Computed values

| Crystal | Symmetry | Case | Method | Computed band gap [eV] | expt. |
|---|---|---|---|---|---|
| (NO)(PF₆) | Pa-3, cubic | - | HSE06 | 4.7 | - |
| Ba₂SrOs₃Ir₃B₆ | Cmme, orthorhombic | - | r²SCAN | 0.0 | - |
| Mg4ThS6 | Cmcm | - | HSE06 | 2.4 | - |
| Ge₃₁Si | I-43m, cubic | - | HSE06 | 0.8 | - |
| Ga₄Al₃Ge₁₄P₇ | Pmm2, orthorhombic | - | r²SCAN | 0.6 | - |
| LiBiI₄ | P2/m, monoclinic | - | HSE06 | 2.5 | - |
| BO | Pnnm | - | HSE06 | 4.1 | - |
| W₅Be₂Si | I4/mcm, tetragonal | - | r²SCAN | 0.0 | - |
| CaTi₂SnO₆ | R3, rhombohedral | - | DD-r2SCANH with spin-orbit coupling | 2.7 | - |
| Bi₄As₂S₃ | P-3m1, trigonal | - | HSE06+D3 | 0.9 | - |
| Sr₂HfTe₄ | Pbam, orthorhombic | - | HSE06 | 1.0 | - |
| BONH₂ | P2₁2₁2₁, orthorhombic | - | HSE06 | 8.0 | - |
| Sn₅GeSi₂ | I-4, tetragonal | - | HSE06 | 0.3 | - |
| CaGa2Al2As4 | P-3m1 | - | HSE06 | 0.7 | - |
| CO₂ | P4₂/mnm, tetragonal | - | HSE06 | 8.4 | - |
| K5AlO4 | Pca21 | - | HSE06 | 3.8 | - |
| SrTaO₂N | Cc, monoclinic | - | r2SCANh | 2.3 | SrTaO2N (perovskite, I4/mcm): optical gap 2.1 eV (powder, from absorption onset wavelength, diffuse reflectance) |
| Fe4Pd3Pt | P4/mmm | - | r²SCAN | 0.0 | - |
| SnNb2O6 | C2/c | - | G0W0 with spin-orbit coupling | 3.0 | optical gap 2.3 eV (powder, diffuse reflectance) |
| Be₂SiO₄ | P-42m, tetragonal | - | HSE06 | 8.0 | Be2SiO4 (R-3): band gap 8.5 eV (single crystal, 300 K, estimate from VUV reflection and luminescence excitation spectra) |
| ZnAlON | Pmc2₁, orthorhombic | - | HSE06 | 3.4 | - |
| V₂Ir₂Ge₉ | Imm2, orthorhombic | - | HSE06 | 0.6 | - |
| NaCl-type CaSe | - | - | HSE06+D3 | 2.9 | band gap 3.85 eV |
| YGeSbTe4 | Pnma | - | HSE06 | 0.7 | - |
| LiAlTiO₄ | Imma, orthorhombic | - | HSEsol | 4.4 | - |
| Mg₄Se₃S | P6₃/mmc, hexagonal | - | TASK | 4.6 | - |
| Na9CoGe6O18 | R3 | no spin | r2SCAN+rVV10 | 2.3 | - |
| Al₂TiO₅ | Cc, monoclinic | - | HSE06 | 5.0 | - |
| MoRe₃Os₄ | Pmm2, orthorhombic | - | r²SCAN | 0.0 | - |
| InGaTe₂ | R3m, rhombohedral | - | HSE06+D3 | 0.6 | - |
| CuAlSi₂As₄ | Pc, monoclinic | - | HSE06 | 1.4 | - |
| LiGaGeO₄ | R3, rhombohedral | - | HSE06 | 5.2 | - |